Simulation summary

Crystal, Symmetry, System, Theory, Remark, Result, lab value
In3GaAl4O12, R3, 10 GPa, DFT (PBE), -, electron band mass 0.32 m_e, -
FePtNi4, P3m1, -1% isotropic strain within the (0001) plane, DFT (PBEsol), -, a-axis length 2.535 Å; c 12.33 Å; density ρ 11.76 g/cc; avg. NN distance rNN 2.459 Å; shortest Ni–neighbor distance in the first coordination shell 2.436 Å; longest Ni–neighbour distance in the first coordination sphere 2.675 Å, -
Mo2GaC MAX phase, -, -, rVV10, -, E_f -0.09 eV per atom, -
FeNbTe4, P2/m, -, DFT (r2SCAN), -, total magnetic moment per atom 0.37 μB per atom, -
SnPbSi6, R3m, using the SnGeSi6 cell parameters, DFT (PBE), -, polycrystalline shear modulus in the Voigt-Reuss-Hill approximation 38.12 GPa; Young's modulus (Voigt–Reuss–Hill average) 98.59 GPa; elastic stiffness constant C11 141.2 GPa; elastic stiffness constant C12 59.69 GPa; elastic stiffness constant C13 46.11 GPa; elastic stiffness constant C33 130.4 GPa, -
rokühnite (H4FeO2Cl2), -, "+1.5% equibiaxial strain in (010), other strain components zero", PBEsol+U, -, highest spin magnetic moment among all atomic sites 3.777 μ_B, -
CdCu3O4, Cm, -, PET-OMat-S (machine-learned potential), -, lowest optical phonon frequency at Γ (imaginary shown as negative) 45.50 cm⁻¹, -
BaMn2Sb2, I4/mmm, -, DFT (PBE), not the ground state, D(E) averaged from about 0.2 eV below to about 0.2 eV above EF 0.852 states/eV per atom; spin polarisation of the electronic states near the Fermi level -40.70 %; highest spin magnetic moment among all atomic sites 3.423 μ_B, "ordered moment = 3.83 μB (for Mn, at 6 K, by neutron diffraction, on a single crystal)"
ordered Na0.75Li0.25S, P3m1, +1% isotropic strain within the (0001) plane, PBEsol+D3(BJ), -, "strain energy Es 1.026 meV/atom; average in-plane normal stress (+ tensile, − compressive) 0.836 GPa", -
TaW2ReS8, Pmm2, -, rev-vdW-DF2, doubtful: it includes the strain energy of another functional's geometry, E_f -0.95 eV per atom, -
CuZnO2, P-4m2, -, optB88-vdW, doubtful, lowest optical phonon frequency at Γ (imaginary shown as negative) 97.36 cm⁻¹, -
Ni2S3O9, P63/m, -, PBE+U, -, V/N 14.3 Å3/atom, -